* KZnAs (P63/mmc): DFT (r2SCAN) (remark: doubtful: it includes the strain energy of another functional's geometry) E_form -0.61 eV atom⁻¹
* orthorhombic NiTiSi2 (Pmn21), -0.8% isotropic strain within the (001) plane: DFT-PBE DOS near E_F (about ±0.2 eV) 0.360 states/eV per atom
* Cd5HgS3Te3 (P3m1): PET-MAD-S 1.6 (machine-learned potential) compression modulus 45 GPa
* tetragonal Co2LaGe2 (I4/mmm), at a pressure of 8 GPa: DFT (LDA) (remark: doubtful: the average over energy may be far from the value at the Fermi level itself, and can even change the other way) DOS near E_F (about ±0.2 eV) 0.755 states/eV per atom
* rhombohedral Zn3MgSe4 (R-3m): PBE+D3(BJ) (remark: doubtful) DOS near E_F (about ±0.2 eV) 0.174 states/eV per atom
* hexagonal B2NAs (P-6m2): r2SCAN+rVV10 calculated band gap E_g 0.00 eV
* monoclinic Zn4Cd3CuO8 (Cm): DFT-PBEsol calculated band gap E_g 0.00 eV
* Li4InVO6 (Cm): DFT-PBEsol unit cell dimension a 5.593 Å, unit-cell parameter b 9.934 Å, unit cell dimension c 4.968 Å, mass per unit volume 3.483 g/cm³, average nearest-neighbor distance 1.808 Å, β (conventional cell) 90.36 °
* trigonal Al6N5P (P3m1), -1% isotropic strain within the (0001) plane: DFT-PBE calculated band gap E_g 0.00 eV
* delafossite CuInO2 (R-3m): PBE0 calculated minimum direct energy gap 3.150 eV
* arsenic(III) selenide, sheet, at the lattice parameters of As2S3: DFT-PBE ionisation energy 4.92 eV
* alpha′-InAg3 (Pm-3m), at a pressure of 5 GPa: DFT-PBEsol (remark: doubtful) DOS near E_F (about ±0.2 eV) 0.281 states/eV per atom
* rhombohedral LaOF (R-3m): BLYP mean atomic volume 16.7 Å³ per atom [expt.: volume 15.96 Å³/atom (diffraction)]
* trigonal ZrTiS2Se2 (P-3m1): DFT (LDA) (remark: doubtful) DOS near E_F (about ±0.2 eV) 0.250 states/eV per atom
* TiO2-II (Pbcn): DFT-PBE E_form -3.04 eV atom⁻¹ [expt.: TiO2 (phase not stated): formation enthalpy -939.7 kJ/mol (298.15 K)]
* cubic MoPbO3, at the lattice parameters of BaMoO3: DFT (r2SCAN) polycrystalline Poisson's ratio ν (Hill average) 0.374, polycrystalline longitudinal sound velocity 5.161 km s⁻¹, shear sound speed (polycrystalline) 2.318 km s⁻¹, Θ_D (elastic) 329.4 K
* cubic Cd3Ta (Pm-3m), +1% isotropic strain within the (001) plane: SCAN calculated band gap E_g 0.00 eV
* orthorhombic FeAuOS (Cmme): DFT (r2SCAN) (remark: doubtful: it includes the strain energy of another functional's geometry) E_form -0.36 eV atom⁻¹
* rhombohedral Zn2Mg5O7 (R-3m), ε_[11-20] = +4.5%, uniaxial: SevenNet-l3i5 (machine-learned potential) E(ε) − E(0) 12.57 meV per atom, tension-positive uniaxial stress 8.901 GPa
* Pt2NiCuAl5 (P3m1), at 1.5 GPa: DFT-PBEsol volume strain ε_V -1.116 %
* monoclinic CrCsP2Se7 (C2), [100] axis strained by +1%, remaining dimensions unchanged: MACE-MPA-0 (machine-learned potential) E(ε) − E(0) 0.427 meV per atom, tension-positive uniaxial stress 0.434 GPa
* cubic Mg11Co2 (I-43m): AM05 (remark: doubtful) DOS near E_F (about ±0.4 eV) 0.542 states/eV per atom
* β-trisilicon tetranitride, +1% isotropic strain within the (10-10) plane: DFT-PBE unit cell dimension c 2.955 Å, mass per unit volume 3.094 g/cm³, average nearest-neighbor distance 1.749 Å, minimum first-shell distance around Si 1.744 Å, longest Si–X distance (X = first-shell neighbor) 1.760 Å, out-of-plane strain normal to (10-10) -0.708 % [expt.: unstrained Si3N4 (β, P63/m): a = 7.607, c = 2.911 Å (ceramic, sintered with BeO and MgO additions, X-ray diffraction), density 3.2 g/cm³ (whisker)]
* Ce3Sn (Pm-3m): DFT-PBE mean atomic volume 27.6 Å³ per atom [expt.: volume 29.90 Å³/atom (diffraction)]
* monoclinic SnHfSr2O6 (C2/m), at a pressure of 1.5 GPa: HSE06@PBE calculated band gap E_g 5.66 eV
* rock-salt LiBr (Fm-3m): MACE-MPA-0 (machine-learned potential) mean atomic volume 21.1 Å³ per atom [expt.: volume 20.81 Å³/atom (diffraction)]
* TiNbGa2 (Pmmm), -1.5% biaxial strain in the (001) plane: SevenNet-l3i5 (machine-learned potential) (remark: without LO-TO splitting) maximum zone-center phonon frequency (no LO-TO splitting) 272 cm^-1
* orthorhombic Ta5Zr2TiSi4 (Cmm2), ε_[010] = -3%, uniaxial: DFT-PBEsol DOS near E_F (about ±0.4 eV) 0.581 states/eV per atom, tension-positive uniaxial stress -9.690 GPa
* trigonal CoFeCs2F6 (P-3m1): PBE+U total magnetic moment per atom 0.70 μ_B/atom
* trigonal ZnCdS2 (P3m1), +2.4% isotropic strain within the (0001) plane: AM05 mean atomic volume 22.8 Å³ per atom
* RuIn3 (P42/mnm), -1.5% uniaxial strain along [110]: HSE06@PBE calculated band gap E_g 0.59 eV
* ZrSi2-type hafnium disilicide: DFT-PBEsol DOS near E_F (about ±0.2 eV) 0.250 states/eV per atom